Simulation summary

formula	symmetry	system	lab value	theory	remark	calculated E_gap [eV]
copper aluminum ditelluride	Pm	at 2 gigapascals	CuAlTe2 (I-42d) at ambient pressure: band gap = 2.06 eV	HSE06+D3	doubtful	1.16
RbNaSe	P4/nmm	-	-	CAM-B3LYP	-	5.54
BaSr3O4	Pm-3m	-	-	GGA-PBEsol	-	2.32
Ag3RbTe2	P-3m1	-	-	LDA	-	1.13
Ca2PoTe	P4/mmm	-	-	GGA-PBEsol	-	1.28
Ni2Ta	Cmmm	-	-	HSE12	-	0.00
PbGe2SeTe2	P3m1	-	-	HSE	-	0.95
MgCuIn	F-43m	-	-	HSE	-	0.00
ZrSn2S5Se	Cm	-	-	DSH	-	1.49
In5PBi2Sb2	C2/m	-	-	HSE	-	0.00
Cu3Au-type Cu3Pt	-	at 3 gigapascals	Cu3Pt (ordered L1_2, Pm-3m) at ambient pressure: band gap = 0 eV (metallic, no gap)	HSE	-	0.00
Zn4SSe2Te	I-42m	uniaxial strain ε = -2% along [001]	-	r2SCAN0+SOC	-	3.24